GFN1-xTB (tight binding) predicts that Ge5C3 in Pmm2, #25 (remark: without LO-TO splitting) has a top zone-centre optical mode of 583 cm-1.
rev-vdW-DF2 gives MgGeO2 in C2/m a calculated minimum direct energy gap of 2.653 eV.
PBE predicts that ZrMnAuIn in P4mm, #99 (+1% (110) biaxial strain) has a magnetic moment of 0.73 μB/atom.
LDA gives 2H-WSSe a calculated energy band gap of 0.77 eV. As measured, WSSe (P3m1) has an optical gap of 1.9 eV (film, 1 layer, 0 K, photoluminescence).
PET-MAD-S 1.6 (machine-learned potential) gives RbYCdN2 in P-4m2, #115 a volume per atom of 23.7 Å³/atom.
PBE predicts that Ag6SnSb in Pmm2 has a volume per atom of 20.0 Å³/atom.
PBEsol gives Au4Ag5Sn3 in P3m1, #156 (+2.4% (0001) biaxial strain) (remark: doubtful) a strain energy per atom of 10.75 meV atom⁻¹.
PBE predicts that RhCu3 in Cmmm (+0.75% biaxial strain in the (001) plane) (remark: without LO-TO splitting) has a top zone-centre optical mode of 247 cm-1.
BLYP predicts that C in Fd-3m, #227 (at 1.5 GPa) has a volume per atom of 6.0 Å³/atom. As measured, C (Fd-3m) at ambient pressure has a volume of 5.67 Å³/atom (293 K, diffraction).
MEAM (force field) gives Co3Fe in C2/m, #12 (-1.2% (001) biaxial strain) a volume per atom of 11.2 Å³/atom.
PET-OMAD-S (machine-learned potential) predicts that cubic K3Sb (at 2 GPa) (remark: without LO-TO splitting) has a top zone-centre optical mode of 132 cm-1.
PBE predicts that zinc-blende CdSe has a volume per atom of 29.4 Å³/atom. In the lab, CdSe (P63mc) shows a volume of 28.05 Å³/atom (diffraction).